Calculated properties

At the GGA-PBE level, the YAc3(111) surface in Pm-3m shows an E_vac − EF of 3.02 eV.
At the VASP (PBE-D3) level, STF-type SiO2 at 345 K and 6 bar (Cl2 alone) shows a heat released on adsorption of 34.6 kJ/mol, an intracrystalline diffusion barrier of 2.36 RT and a log₁₀ of Henry's constant KH in mmol/(g·bar) of 1.62.
At the r²SCAN level, NbCu4Al8H in I4mm (no spin) shows a calculated density of 5.02 g/cm3, a cohesive energy per atom of 3.91 eV atom⁻¹ and a N(EF) of 0.36 per eV per atom.
At the r2SCAN (on a learned potential's structures, which DFT didn't relax again where its forces were small, with any size correction from that potential's own relaxations) level, Li2CO3 in P63/mcm (ion: Li, by: vacancy, directions: 1) shows a lithium vacancy migration energy of 0.13 eV.
According to our DFT code (LDA), F on Si(111) at +1% strain has a grafting energy E_graft of -0.849 eV per site and an ionisation energy of 6.59 eV.
According to r²SCAN, the CaRhSi(101) surface in Pnma has a surface energy γ of 0.79 J/m^2.
According to our DFT code (PBEsol), AlN: AlN with 1 Ge added, and 1 Al and 2 N removed, in charge state −1, structure 227707 has an energy relative to the starting structure of -1.69 eV.
According to r2SCAN+U, a neutral vacancy on the O sublattice in MoTeO6 in R-3 (O-rich) has an E_form of 1.57 eV.
At the VASP (PBEsol with hybrid band edges) level, gallium-doped germanium grown at 800 °C with a dopant concentration of 10^20 cm⁻³ shows a log10 p (cm^-3) of 20.00, a log10 of the compensating charge density in cm⁻³ of 12.85, a log₁₀ solid solubility (cm⁻³) of 20.58 and a supersaturation in energy terms of -0.380 eV.
At the r2SCAN+rVV10 level, the TaO2F(102) surface in P4/mmm shows a surface energy γ of 0.80 J/m^2.
According to r²SCAN, CsBrF in I4/mmm has a net magnetization of 0.00 μB/atom.
According to r2SCAN+D4, AcOF in R-3m has a formation enthalpy of -4.17 eV atom⁻¹.
At the GGA-PBE level, the CsAu2Ge2(001) surface in I4/mmm (remark: perhaps lowered by a distortion) shows a surface energy γ of 0.22 J/m^2.
At the HSE level, Ag2CdSiS4 in I-42m shows a calculated smallest direct band-gap energy Eg,dir of 2.25 eV. As measured, Ag2CdSiS4 (Pmn21) has a band gap of 2.56 eV (powder, diffuse reflectance).
At the r²SCAN level, a native O interstitial in Ruddlesden-Popper Ba2ZrO4 shows a single-atom oxygen binding energy in the host of -0.36 eV, a relaxation volume of one O interstitial of 9.3 Å³ and a M_tot(host cell + one O atom) − M_tot(host cell) of 0.00 μB.
At the r²SCAN level, Pb2BiF7 in Cm shows an average volume per atom of 15.7 A^3/atom.
According to r²SCAN, LaNiGa2 in Cmcm has an average volume per atom of 19.3 A^3/atom.
According to GGA-PBE, SrTaN2 in R-3m has a calculated density of 9.23 g/cm3, an energy relative to competing phases of 135 meV per atom, a cohesive energy per atom of 6.08 eV atom⁻¹ and a N(EF) of 0.35 per eV per atom.
At the r²SCAN level, CsCuHfTe3 in Cmcm shows a formation enthalpy of -0.93 eV atom⁻¹.
At the r²SCAN level, LaFeCoSi2 in I-4m2 shows a maximum local magnetic moment of 1.42 μB, a saturation magnetisation μ_0M_s of 0.00 T and an absolute value of the spin polarization at EF of 0.0 %.
According to r²SCAN, KNa2PO4 in I-42m has a calculated density of 2.70 g/cm3 and a cohesive energy per atom of 4.60 eV atom⁻¹.
According to r2SCAN+rVV10, TiTaS4 in C2/m has a formation enthalpy of -1.37 eV atom⁻¹.
At the r2SCAN+rVV10 level, γ-GeSe shows a calculated smallest direct band-gap energy Eg,dir of 0.29 eV. In the lab, GeSe (orthorhombic layered, Pnma) shows a smallest direct gap of 1.21 eV (300 K, photoreflectance).
According to r2SCAN+rVV10, a neutral Cl vacancy in rock-salt TlCl in Fm-3m has a change in total cell magnetization due to one vacancy of 0.92 μB.
At the the study of a defect (r2SCAN+rVV10, against HSE06's band edges, with one trapped carrier's self-interaction removed) level, K incorporated on the Ba sublattice in Ba3Se2F2 in R-3m shows a defect formation energy at mid-gap under the most favorable growth conditions of -0.25 eV, a hν_max of the emission band of 2.34 eV and a classical capture barrier height in the configuration coordinate diagram of 3.31 eV.
At the r2SCAN+rVV10 level, NaCl-type AgI shows a formation enthalpy of -0.26 eV atom⁻¹. In experiments on AgI (phase not stated), the formation enthalpy is -61.84 kJ/mol (298 K).
At the r²SCAN level, A-type Eu2O3 in P-3m1 shows a maximum local magnetic moment of 5.95 μB, a saturation magnetisation μ_0M_s of 1.95 T and a ferromagnetic stabilization energy relative to the lowest competing magnetic order of 1 meV per magnetic atom.
According to r²SCAN, NbPtAu in I4mm has a calculated density of 16.12 g/cm3, an energy relative to competing phases of 38 meV per atom, a cohesive energy per atom of 5.61 eV atom⁻¹ and a N(EF) of 0.53 per eV per atom.
According to GGA-PBE, CsRh2BiSb in I4mm has a formation enthalpy of -0.36 eV atom⁻¹.
According to r²SCAN, TlCo2S2 in I4/mmm (no spin) has an average volume per atom of 17.7 A^3/atom. As measured, TlCo2S2 (I4/mmm) has a volume of 18.13 Å³/atom (diffraction).
According to GGA-PBE, a surface with NC–Si(NH)–O–Si–Br dimers at a strain of −1% has a steric and strain contribution to the energy of 1.28 eV per dimer and an ionization energy of 6.69 eV.
At the r²SCAN level, ScIrSn in P-62m shows an average volume per atom of 18.8 A^3/atom.